Computed values

Within r2SCAN meta-GGA, Ga2GeTe(110) surface (I-42d) (16.8 Å film) is found to have a theoretical smallest direct gap of 0.958 eV. In4AlAs2Sb3(100) surface (Imm2) (8.9 Å film) was studied in HSE06 hybrid DFT, where its theoretical smallest direct gap equals 1.293 eV. Cd4ZnSSe4(11-20) surface (R3m) (6.3 Å film) was studied in HSE06 hybrid DFT, where its theoretical smallest direct gap equals 2.460 eV. When bulk ScCuO2 (3-layer polytype, R-3m) is measured, the optical gap is 3.88 eV (powder, UV-vis absorption spectra). Within r²SCAN+D3(BJ)-ATM, rhombohedral ScCuO2(11-20) surface (9.6 Å film) is found to have a theoretical smallest direct gap of 2.578 eV.